Computed values

Crystal	Space group	System	measured	Functional	Remark	Average volume per atom [Å³/atom]
NiMoF6	R-3	+2.4% uniaxial strain along [0001]	-	MACE-MPA-0 (machine-learned potential)	-	14.3
UPt	Cmcm, orthorhombic	(001) plane strained biaxially by +3.6%	unstrained UPt (Cmcm): volume = 21.93 Å³/atom (diffraction)	GGA-PBEsol	doubtful: a label or description may not fit the structure that was computed	20.5
WCuAl	Imma, orthorhombic	-	-	r²SCAN+rVV10	-	13.2
Rb2AgRuF6	Fm-3m, cubic	-	-	GGA-PBEsol	-	16.4
ZrMoSi	I4/mmm, tetragonal	-	-	r²SCAN	-	17.2
Ce2O2Cl5	Cmmm	-1.5% biaxial strain in the (010) plane	-	r²SCAN+D3(BJ)-ATM	-	26.1
La2Ni2SnSiAs2	P4mm, tetragonal	(001) plane strained biaxially by +0.5%	-	r²SCAN	-	21.8
AgBi2S3Cl	P21/m	+1% biaxial strain in the (001) plane	unstrained AgBi2S3Cl (P21/m): volume = 23.39 Å³/atom (diffraction)	PET-OMAD-S (machine-learned potential)	-	22.7
Pb5SnZnSe7	R3m, rhombohedral	ε_[0001] = +1%, uniaxial	-	PET-OMAD-S (machine-learned potential)	-	26.6
Nb2Fe3Co	P6_3/mmc, hexagonal	pressure: 8 GPa	-	GGA-PBEsol	-	12.0
gamma-PdCl2	P21/c	-	PdCl2 (Pnnm): volume = 23.33 Å³/atom (diffraction)	r²SCAN+rVV10	-	21.7
In6GaAs6Sb	R3m, rhombohedral	-	-	PET-OMAD-S (machine-learned potential)	-	28.4
SrAu2SnSe4	I222, orthorhombic	pressure: 8 GPa	-	GGA-PBEsol	doubtful: it relaxed to a cell whose proportions differ from the given one's by over 8%	22.5
C10HgMn2O10	P-1, triclinic	-	volume = 16.19 Å³/atom (diffraction)	optPBE-vdW	-	15.7
Nb2MoSi2	P4/mbm, tetragonal	-	-	GGA-PBEsol	-	15.1
KCu4S3	P4/mmm, tetragonal	(001) plane strained biaxially by -1%	-	GGA-PBEsol	-	16.6
K2Mg2SbBi	Pmma, orthorhombic	-	-	r²SCAN	-	32.8
CdSc2Zr	P4/mmm, tetragonal	(001) plane strained biaxially by +0.75%	-	GGA-PBEsol	-	22.0
Au3Cu4In2	C2/m, monoclinic	-	-	GGA-PBEsol	-	15.3
V8FeCoZn2	I4/mmm, tetragonal	-	-	PET-OMat-S (machine-learned potential)	-	13.2
WAlO4	Cmmm, orthorhombic	ε_[010] = +1.5%, uniaxial	unstrained WAlO4 (C2/m): volume = 9.78 Å³/atom (diffraction)	GGA-PBEsol	-	10.0
CdHgZn3Te5	R3m, rhombohedral	-	-	MACE-MPA-0 (machine-learned potential)	-	32.5
Ga2Si2O7	C2/m, monoclinic	ε_[001] = -1.2%, uniaxial	-	GGA-PBEsol	-	10.4
ZrW2HfC4	C2/m, monoclinic	-	-	r²SCAN	-	11.4